{"formula": "Li6PO5I", "sg": "No. 216", "xc": "r2SCAN+D3(BJ)-ATM", "lowest zone-center optical phonon frequency (negative if imaginary) [cm⁻¹]": 130.4, "average high-frequency dielectric constant": 2.968, "directionally averaged long-wavelength refractive index": 1.723, "ne − no": 0.000}
{"formula": "Lu2Rh3Ge", "sg": "R-3m", "xc": "DFT-PBEsol", "lowest zone-center optical phonon frequency (negative if imaginary) [cm⁻¹]": 58.02, "basal-plane ρe-ph at room temperature [μΩ-cm]": 48.24, "phonon-limited resistivity along the c axis at room temperature [μΩ-cm]": 15.63, "EPC constant λ": 0.538, "conduction-electron mean free path at room temperature [nm]": 5.277}
{"formula": "LiCd2InTe4", "sg": "I-42m", "xc": "DFT-PBEsol", "compression modulus [GPa]": 32}
{"formula": "LiLa2CuO2S2", "sg": "P-4m2", "case": "+1.6% biaxial strain in the (100) plane, other dimensions held", "xc": "DFT-r2SCAN", "computed minimum direct band gap [eV]": 2.328}
{"formula": "Ba3SrTa2O9", "sg": "No. 164", "case": "(10-10) in-plane biaxial strain of +2.4%", "xc": "TM", "computed minimum direct band gap [eV]": 3.463}
{"formula": "KInO2", "sg": "P63/mmc", "xc": "SevenNet-0 (machine-learned potential)", "volume [Å³/atom]": 15.1}
{"formula": "CuAu-type CuInS2", "xc": "PET-OMAD-S (machine-learned potential)", "volume [Å³/atom]": 20.8, "experiment": "CuInS2 (I-42d): volume 21.20 Å³/atom (diffraction)"}
{"formula": "Ga2AlAs3", "sg": "No. 25", "xc": "DFT-HSE06", "computed bandgap [eV]": 1.75}
{"formula": "RbLi2Sb", "sg": "No. 166", "xc": "DFT-r2SCAN", "volume [Å³/atom]": 30.1}
{"formula": "Cd2Zn4SOTe4", "sg": "C2", "xc": "DFT-PBEsol", "formation energy from the elements [eV/atom]": -0.49}
{"formula": "ScZrSnN", "sg": "P-6m2", "xc": "DFT-r2SCAN", "bulk resistivity at room temperature [μΩ-cm]": 27.5}
{"formula": "AgSO4", "sg": "No. 2", "xc": "DFT-r2SCAN", "lattice parameter along the a axis [angstrom]": 4.710, "b-axis lattice constant [angstrom]": 4.761, "lattice constant c [angstrom]": 8.219, "ρ_calc [g/cc]": 4.113, "nearest-neighbor distance averaged over all atoms [angstrom]": 1.592, "minimum first-shell distance around S [angstrom]": 1.473}
{"formula": "MgO", "sg": "No. 225", "case": "+2.25% uniaxial deformation along [111], cell otherwise fixed", "xc": "WC", "computed minimum direct band gap [eV]": 4.356, "experiment": "unstrained MgO (rock-salt, Fm-3m): band gap 7.8 eV (approximate)"}
{"formula": "GeHfO3", "sg": "R3m", "xc": "DFT-PBEsol", "volume [Å³/atom]": 13.9}
{"formula": "In6PAs5", "sg": "No. 21", "xc": "GFN1-xTB (tight binding)", "lowest zone-center optical phonon frequency (negative if imaginary) [cm⁻¹]": 13.10}
{"formula": "MgGa2TeSe3", "sg": "No. 1", "xc": "DFT-r2SCAN", "electron band mass [m_0]": 0.21}
{"formula": "Pd2AuAl", "sg": "No. 123", "xc": "DFT (LDA)", "formation energy from the elements [eV/atom]": -0.63}
{"formula": "SnHgSe2", "sg": "P63mc", "xc": "TASK", "electron band mass [m_0]": 0.25}
{"formula": "RhNiP", "sg": "P-62m", "xc": "DFT-HSE06", "remark": "doubtful: it includes the strain energy of another functional's geometry", "formation energy from the elements [eV/atom]": -0.77}
{"formula": "VMoIrCu", "sg": "No. 47", "xc": "DFT-r2SCAN", "bulk resistivity at room temperature [μΩ-cm]": 17.0}
{"formula": "LaIrH6", "sg": "R-3m", "case": "+2.4% biaxial strain in the (11-20) plane, other dimensions held", "xc": "vdW-DF-cx", "E_strained − E_unstrained [meV/atom]": 5.626, "average in-plane normal stress (+ tensile, − compressive) [GPa]": 3.904}
{"formula": "VPd7", "sg": "No. 139", "xc": "PET-OMAD-S (machine-learned potential)", "isotropic shear modulus μ (Hill approximation) [GPa]": 68.57, "Hill Young's modulus EH [GPa]": 184.1, "elastic stiffness coefficient c11 [GPa]": 254.6, "elastic stiffness coefficient c12 [GPa]": 163.9, "elastic stiffness coefficient c13 [GPa]": 165.7, "elastic stiffness coefficient c33 [GPa]": 253.7}
{"formula": "ZnSe", "sg": "No. 186", "case": "lattice fixed to that of ZnS", "xc": "DFT-r2SCAN", "computed minimum direct band gap [eV]": 2.557, "experiment": "unstrained ZnSe (sphalerite, F-43m): band gap 2.58 eV (at Γ)"}
{"formula": "CaCu5-type SrPt5", "case": "(10-10) in-plane biaxial strain of -2.4%", "xc": "DFT-HSE06", "remark": "without LO-TO splitting", "highest-frequency Γ mode without LO–TO splitting [cm⁻¹]": 225}
{"formula": "Mg2HgZnTeS3", "sg": "Cm", "xc": "DFT-HSE06", "computed bandgap [eV]": 2.26}
{"formula": "ZnMnSn", "sg": "No. 129", "case": "lattice fixed to that of MgMnSn", "xc": "DFT (LDA)", "magnetic moment per atom [μB per atom]": 1.07}
{"formula": "Ba2CN2O", "sg": "No. 166", "xc": "r2SCAN50", "computed bandgap [eV]": 6.96}
{"formula": "Rh2Cd3AuZn6", "sg": "No. 107", "xc": "vdW-DF-C09", "remark": "doubtful: it includes the strain energy of another functional's geometry", "ΔE_mix vs. P4/mmm RhAu2Zn3 and P4/mmm RhCd2Zn3 [meV/atom]": -11.57}
{"formula": "YHfRuAg", "sg": "P4mm", "xc": "DFT-HSE06", "volume [Å³/atom]": 20.2}
{"formula": "RbKAuBi", "sg": "P21/m", "xc": "DFT-PBEsol", "volume [Å³/atom]": 36.1}
{"formula": "CaLaPdZn", "sg": "No. 216", "case": "lattice fixed to that of CaLaPdAu", "xc": "revTPSS", "N(E) within ~0.2 eV of EF [states/eV per atom]": 0.701, "Fermi velocity averaged over the Fermi surface [10⁵ m/s]": 4.649}
{"formula": "CdFe2SiP", "sg": "No. 107", "xc": "DFT-r2SCAN", "formation energy from the elements [eV/atom]": -0.03}